Computed values

Compound, Symmetry, Case, experiment, Theory, Remark, Computed band gap [eV]
B1 caesium bromide, -, -, CsBr (Pm-3m): band gap = 7.3 eV, r2SCAN meta-GGA, -, 4.9
Hf3SiO8, Immm, +0.8% axial strain in the [010] direction, -, HSE06@PBE, -, 4.6
3R-MoS2, R3m, +0.75% biaxial strain in the (0001) plane, -, HSE06@PBE, -, 1.2
spinel magnesium indate, Fd-3m, under 15 GPa pressure, -, HSE06@PBE, -, 4.0
In2PCl, P-6m2, under 1 GPa pressure, -, HSE06@PBE, -, 0.8
CdZnS2, P-4m2, P-4m2 ordering, -, DFT (PBE), -, 1.4
MgCdSnGeO6, R3, -2% axial strain in the [1-100] direction, -, HSE06@PBE, -, 3.2
In3SbTe6, R3m, on the lattice of Bi3SbTe6, -, r2SCAN+D3(BJ), -, 0.0
nickel(II) chromite, Fd-3m, -, "optical gap = 1.8 eV (spinel, ceramic, 298 K, UV-Vis absorption)", r2SCAN meta-GGA, -, 0.0
Si2GeO6, C2, biaxially strained by +2.25% in the (001) plane, -, HSE06@PBE, -, 6.4
CdSnS2, R3m, +1.5% uniaxial strain along [1-100], -, GW (G0W0 from PBE), -, 1.2
alpha-SnO, P4/nmm, -, band gap = 0.7 eV, LDA (VWN), -, 0.2
tetragonal barium metatitanate, -, biaxially strained by +1.5% in the (100) plane, unstrained BaTiO3 (P4mm): band gap = 3.4 eV, PBE+U, -, 2.2
MnGa4, Im-3m, -3% axial strain in the [110] direction, "unstrained MnGa4 (Im-3m): band gap = 0 eV (a metal, no gap)", DFT (PBE), -, 0.0
PbSi3C4, P3m1, -, -, PBEsol+SOC, -, 0.4
Pb2TiRuO6, Pmm2, lattice parameters set to Ba2TiRuO6 values, -, DFT (PBEsol), -, 0.0
LiPSe2, Cc, lattice parameters set to LiAsSe2 values, -, HSE06@PBE, -, 1.6
Hf2ZrNbO8, R3m, lattice parameters set to Hf2ZrGeO8 values, -, r2SCAN meta-GGA, -, 0.0
Ba2LaTaO6, R-3, -, -, DFT (PBE), -, 3.7
In3Al2BN6, P31m, "+1% [0001] uniaxial strain, lateral dimensions fixed", -, PBE0@PBE, -, 2.4
CoNi3Si8, Pmmm, shear strain of +3.38% between the [001] and [100] directions, -, DFT (PBE), -, 0.0
SiO2, P1, "+2% biaxial strain in the (001) plane, other dimensions held", "unstrained SiO2 (quartz, P3121): band gap = 9.0 eV (approximate)", DFT (PBEsol), -, 5.6
TaNbMo2S8, Pm, -3.6% axial strain in the [010] direction, -, GFN1-xTB (tight binding), -, 0.0
Cs2PdI2F4, C2/m, +1% axial strain in the [010] direction, -, DFT-LDA, -, 0.6
NbMoS2Se2, P3m1, -, -, r2SCAN meta-GGA, -, 0.0
GeSi3O8, C2/m, biaxially strained by +1% in the (001) plane, -, PBE0, -, 6.5
Ta2Se8I, I422, +1.6% biaxial strain in the (001) plane, "unstrained Ta2Se8I (I422): band gap = 0.26 eV (Peierls (CDW) gap 2Δ, below the Peierls transition, resistivity)", DFT (PBE), -, 0.0
ZrMoN2, P-3m1, -, -, DFT-LDA, -, 0.0
CsPbClI2, Pmmm, -, -, HSE06 hybrid DFT, -, 3.0
cubic lutetium dihydride, -, "(110) plane strained biaxially by +1.5%, remaining dimensions unchanged", "unstrained LuH2 (Fm-3m): band gap = 0 eV (a metal, no gap)", DFT (PBEsol), -, 0.0
LaScTe3, P3m1, lattice parameters set to LaAlTe3 values, -, LDA+SOC, -, 0.5
hexagonal Ge2Sb2Te5, P-3m1, -3% biaxial strain in the (0001) plane, "unstrained Ge2Sb2Te5 (hexagonal, P-3m1): optical gap = 0.5 eV", HSE06 hybrid DFT, "doubtful: the run may have ended in a false, metastable or unconverged electronic or spin state", 0.0